Computed values

hybrid DFT (HSE06) gives Ga4Ir2Sr3(010) (No. 12) (8.9 Å thick) an average DOS within approximately ±0.2 eV of the Fermi level of 0.450 states/eV per atom.
DFT (r2SCAN) predicts that RhTa(100) (No. 51) (20.4 Å thick) has an average DOS within approximately ±0.2 eV of the Fermi level of 0.691 states/eV per atom.
HSEsol predicts that AgAu3Sc2 (No. 99) has an average DOS within approximately ±0.2 eV of the Fermi level of 0.283 states/eV per atom.
DFT (PBEsol) gives the (010) surface of SrLaIr2Ge4 (Amm2) (4.4 Å film) an average DOS within approximately ±0.2 eV of the Fermi level of 0.571 states/eV per atom.
r²SCAN+D3(BJ) predicts that an ultrathin sheet of WNbS2Te2 (No. 8) (2-layer stack) has an average DOS within approximately ±0.2 eV of the Fermi level of 0.589 states/eV per atom.
DFT (r2SCAN) predicts that Ni2ZrSi2(100) (No. 129) (7.6 Å thick) has an average DOS within approximately ±0.2 eV of the Fermi level of 0.543 states/eV per atom.
DFT (PBEsol) predicts that Zn5Pd4Zr(110) (No. 123) (6.5 Å thick) (remark: doubtful) has an average DOS within approximately ±0.2 eV of the Fermi level of 0.404 states/eV per atom.
r²SCAN+SOC predicts that Pd8Rh(110) (No. 139) (11.6 Å thick) has an average DOS within approximately ±0.2 eV of the Fermi level of 2.031 states/eV per atom.
HSEsol predicts that AlAu(0001) (No. 193) (4.8 Å thick) (remark: doubtful) has an average DOS within approximately ±0.2 eV of the Fermi level of 0.287 states/eV per atom.
DFT (PBEsol) gives Ag3Ba2Se2S2 (No. 139) an average DOS within approximately ±0.2 eV of the Fermi level of 0.226 states/eV per atom.
DFT (PBEsol) predicts that a sheet of 1T-TiTe2 (P-3m1) (1 layer) has an average DOS within approximately ±0.2 eV of the Fermi level of 0.479 states/eV per atom.
DFT (PBEsol) gives Ni4HfMg3(110) (No. 123) (6.5 Å thick) (remark: doubtful) an average DOS within approximately ±0.2 eV of the Fermi level of 0.511 states/eV per atom.
r²SCAN+SOC gives Sc3GeN(100) (No. 127) (9.1 Å thick) an average DOS within approximately ±0.2 eV of the Fermi level of 0.886 states/eV per atom.
DFT (LDA) gives the (110) surface of HfMnIrRh (F-43m) (4.4 Å film) an average DOS within approximately ±0.2 eV of the Fermi level of 0.769 states/eV per atom, a DOS spin polarization near E_F of 12.53 % and a largest single-site spin moment (m_max) of 3.658 Bohr magnetons.
hybrid DFT (HSE06) gives V3B4(010) (No. 71) (4.5 Å thick) an average DOS within approximately ±0.2 eV of the Fermi level of 0.367 states/eV per atom.
DFT (PBEsol) gives a (11-20)-oriented slab of Ag2Sc2C (film thickness ~10 Å, plane indexed on the ordered lattice) an average DOS within approximately ±0.2 eV of the Fermi level of 0.521 states/eV per atom.
HSE12s predicts that ZnTi6As2 (No. 189) has an average DOS within approximately ±0.2 eV of the Fermi level of 0.584 states/eV per atom.
hybrid DFT (HSE06) predicts that a (001)-oriented slab of Co3Fe4 (t_film ≈ 10 Å, surface ∥ parent {100}_cubic) has an average DOS within approximately ±0.2 eV of the Fermi level of 0.311 states/eV per atom, a DOS spin polarization near E_F of -17.01 % and a largest single-site spin moment (m_max) of 3.458 Bohr magnetons.
DFT (LDA) predicts that Mo3GeSi5 (Imm2) has an average DOS within approximately ±0.2 eV of the Fermi level of 0.094 states/eV per atom.
hybrid DFT (HSE06) gives U2AsN2 (No. 164) an average DOS within approximately ±0.2 eV of the Fermi level of 0.295 states/eV per atom, a DOS spin polarization near E_F of 99.99 % and a largest single-site spin moment (m_max) of 1.279 Bohr magnetons. In the lab, it shows an ordered moment of 1.6 μB (for U, 4 K, neutron diffraction).
r²SCAN+D3(BJ)-ATM predicts that BiCuCa(10-10) (No. 189) (18.6 Å thick) has an average DOS within approximately ±0.2 eV of the Fermi level of 0.027 states/eV per atom.
HSEsol gives Al8Rh(110) (No. 139) (11.9 Å thick) an average DOS within approximately ±0.2 eV of the Fermi level of 0.441 states/eV per atom.
HSE06+D3(BJ) predicts that Nb2Se (P4/nmm) has an average DOS within approximately ±0.2 eV of the Fermi level of 0.457 states/eV per atom.
DFT (PBEsol) gives Al4Cu3Co(110) (No. 123) (8.2 Å thick) an average DOS within approximately ±0.2 eV of the Fermi level of 0.369 states/eV per atom, a DOS spin polarization near E_F of -17.15 % and a largest single-site spin moment (m_max) of 0.397 Bohr magnetons.